Computed values

## tetragonal LiTaO3 (space group P4/mbm)
r2SCAN meta-GGA results
volume per atom: 11 A^3/atom
measured: LiTaO3 (R3c): volume 10.56 Å³/atom (diffraction)